r2SCAN+rVV10 predicts that the point defect Zr$_{i}^{0}$ in trigonal LiZrMn$_2$Se$_6$ (P$\bar{3}$m1, No. 164) (30-atom simulation cell) has a density of states within about 0.4 eV of the Fermi energy of 0.357 states/eV per atom, a degree of spin polarisation around E$_F$ of 72.74 %, a net spin magnetic moment per cell of 24.07 Bohr magnetons and a largest atomic spin magnetic moment of 4.215 Bohr magnetons.
r2SCAN+D3(BJ) gives the (100) facet of orthorhombic Li$_4$CuNCl$_2$ (Immm, No. 71) (film 9.0 angstroms in thickness) a workfunction of 3.07 eV.
LDA gives orthorhombic InSn (Pmmn, No. 59) a density of states within about 0.2 eV of the Fermi energy of 0.469 states/eV per atom and a mean magnitude of the group velocity on the Fermi surface of 10.79 10⁵ m/s.
r2SCAN gives orthorhombic ZrP$_2$O$_7$ (Pnnm, No. 58) a calculated largest eigenvalue gap in the neighborhood of the Fermi level of 4.903 eV and a calculated electronic gap between occupied and empty levels of 4.903 eV.
PBEsol predicts that the point defect Va$_{C}^{0}$ (site 2 of 5) in trigonal TiMo$_2$Si$_2$C$_5$ (P3m1, No. 156) (40-atom simulation cell, with respect to the elemental phases) has a ΔE$_f$ of 0.54 eV.
HSE06 gives neutral vanadium on the Zn site (next to 2 Cu, 2 V and 8 Zn) in tetragonal VCuZn$_6$ (P4/mmm, No. 123) (32-atom simulation cell, with respect to the elemental phases) (remark: doubtful: it includes the strain energy of another functional's geometry) a ΔE$_f$ of 0.37 eV.
HISS predicts that the (100) facet of monoclinic Rh$_2$CoSe$_6$ (C2/m, No. 12) (film 9.1 angstroms in thickness) (remark: doubtful: it includes the strain energy of another functional's geometry) has a surface energy per unit area of 0.85 J/m².
rVV10 predicts that the point defect I$_{Te}$ (site 3 of 3) in trigonal ZrMoSeTe$_3$ (P3m1, No. 156) (1 in every 12 substituted) has a density of states within about 0.4 eV of the Fermi energy of 0.446 states/eV per atom.
r2SCAN+D3(BJ) predicts that the point defect Pt$_{Hf}^{0}$ (next to 6 S) in trigonal Hf$_2$PtS$_4$Se$_2$ (P3m1, No. 156) (36-atom simulation cell, with respect to the elemental phases) has a ΔE$_f$ of 5.14 eV.
BEEF-vdW predicts that cubic PdBiSe (P2$_1$3, No. 198) has a density of states within about 0.4 eV of the Fermi energy of 0.414 states/eV per atom.
HSE06 gives the (001) facet of tetragonal HfFeGe (P4/nmm, No. 129) (film 6.2 angstroms in thickness) a calculated bandgap energy of 0.80 eV.
HSE06 predicts that the (10-10) surface of HfPdNiAl (P-3m1) (10.8 Å film) has a calculated bandgap energy of 0.00 eV.
HSE06 predicts that α-Li$_2$IrO$_3$ has a calculated lowest direct bandgap of 1.540 eV. As measured, it has a band gap of 0.34 eV (optical conductivity onset).
HSE06 gives tetragonal HfSnO$_4$ (P$\bar{4}$2$_1$m, No. 113) a calculated largest eigenvalue gap in the neighborhood of the Fermi level of 4.414 eV and a calculated electronic gap between occupied and empty levels of 4.414 eV.
GAM gives the point defect H$_{O}$ (next to 1 Au and 2 Mn) in triclinic MnAuO$_3$ (P$\bar{1}$, No. 2) (1 in every 18 substituted) (remark: not the ground state) a net spin magnetic moment per cell of 25 Bohr magnetons and a largest atomic spin magnetic moment of 4.343 Bohr magnetons.
HSE06 predicts that La4OSSe4 (Amm2) (remark: doubtful: it includes the strain energy of another functional's geometry) has a La$_2$SSe$_2$–La$_2$OSe$_2$ mixing energy (Cmcm endmembers as reference) of -20.73 meV atom⁻¹.
r2SCAN+D3(BJ) gives a free-standing 2D crystal of monoclinic MoTe$_2$ (P2$_1$/m, No. 11) (1 ML) an average nearest-neighbor distance ⟨d$_{NN}$⟩ of 2.734 Å, a thickness between the outermost atoms of 4.110 Å, a cell parameter a of 3.462 Å and a cell length b of 6.317 Å.
SCAN+rVV10 predicts that the (001) facet of tetragonal TiGa (I4$_1$/amd, No. 141) (film 4.8 angstroms in thickness) has a calculated bandgap energy of 0.00 eV.
MS-PBEl predicts that monoclinic Al$_4$PAs$_3$ (Pm, No. 6) has a calculated largest eigenvalue gap in the neighborhood of the Fermi level of 2.015 eV and a calculated electronic gap between occupied and empty levels of 2.015 eV.
MACE-MPA-0 (machine-learned potential) gives Zr substituting for Hf in Hf2AlGe4 (P-4m2) (1 in 8) a substitution energy E$_{sub}$ of -0.29 eV.
PBEsol predicts that the (11$\bar{2}$0) facet of trigonal Cu$_2$FeAlO$_4$ (P$\bar{3}$m1, No. 164) (film 4.2 angstroms in thickness) (remark: doubtful) has a surface energy per unit area of 1.27 J/m².
PBEsol gives the (100) facet of tetragonal Sr$_2$Mn$_3$As$_2$O$_2$ (I4/mmm, No. 139) (film 3.9 angstroms in thickness) an average nearest-neighbor distance ⟨d$_{NN}$⟩ of 2.251 Å, a film thickness measured between the outermost atomic centers of 3.004 Å and a shortest nearest-neighbor distance of 1.951 Å.
PBEsol gives the point defect Va$_{In}^{0}$ (site 1 of 5) in rhombohedral In$_5$Ga$_2$P$_6$As (R3m, No. 160) (42-atom simulation cell) (remark: doubtful: the moment doesn't fit the electron count, so bands are partly filled on this k-mesh) a net spin magnetic moment per cell of 0.556 Bohr magnetons and a largest atomic spin magnetic moment of 0.114 Bohr magnetons.
PET-OMat-S (machine-learned potential) gives the point defect Va$_{In}^{0}$ (next to 2 As and 2 P) in tetragonal In$_4$GaP$_4$As (I$\bar{4}$m2, No. 119) (30-atom simulation cell, with respect to the elemental phases) a ΔE$_f$ of 2.33 eV.